F<sub>2</sub>O<sub>10</sub>Si<sub>4</sub>V<sub>3</sub> (C2/m) was studied in r2SCAN+rVV10, where its V/N equals 11.9 Å3/atom.
AgF<sub>6</sub>Mn (P-1) was studied in PBE, where its V/N equals 14.0 Å3/atom.
Within r2SCAN, AlLuPd<sub>2</sub> (Fm-3m) is found to have a V/N of 17.1 Å3/atom.
Within r2SCAN+rVV10, Cs<sub>2</sub>F<sub>2</sub>O<sub>4</sub>Os (Imm2) is found to have a V/N of 20.0 Å3/atom.
In<sub>4</sub>Y<sub>3</sub>Zr (Im-3m) was studied in PBE, where its V/N equals 25.6 Å3/atom.
O<sub>13</sub>Pb<sub>3</sub>Tc<sub>2</sub>W<sub>2</sub> (P1) was studied in r2SCAN+U, where its V/N equals 14.3 Å3/atom.
PaRbSe<sub>3</sub> (Pm-3m) was studied in r2SCAN, where its V/N equals 33.2 Å3/atom.
Within PBE, B<sub>6</sub>LiS<sub>3</sub> (C2/m) is found to have a V/N of 11.6 Å3/atom.
Within r2SCAN+rVV10, Li<sub>2</sub>N<sub>2</sub>Sn (P-3m1) is found to have a V/N of 9.9 Å3/atom.
Within r2SCAN+U+rVV10, RbMn2Cl6 (P4/mmm) is found to have a V/N of 26.0 Å3/atom.
Fe<sub>5</sub>Li<sub>9</sub>O<sub>14</sub> (C2/m) was studied in r2SCAN+U, where its V/N equals 8.7 Å3/atom.
Within r2SCAN, B<sub>2</sub>GdPd<sub>7</sub> (C222) is found to have a V/N of 14.8 Å3/atom.
Al<sub>2</sub>CoNi<sub>2</sub>Zn (P4/mmm) was studied in r2SCAN, where its V/N equals 11.5 Å3/atom.
GdIr<sub>4</sub>Sn<sub>2</sub> (I4/mcm) was studied in PBE, where its V/N equals 19.6 Å3/atom.
Within r2SCAN+U, Mn2TeO6 (P-31m) is found to have a V/N of 10.4 Å3/atom.
Within r2SCAN+rVV10, CaTe (F-43m) is found to have a V/N of 43.7 Å3/atom. In the lab, CaTe (Fm-3m) shows a volume of 31.93 Å³/atom (diffraction).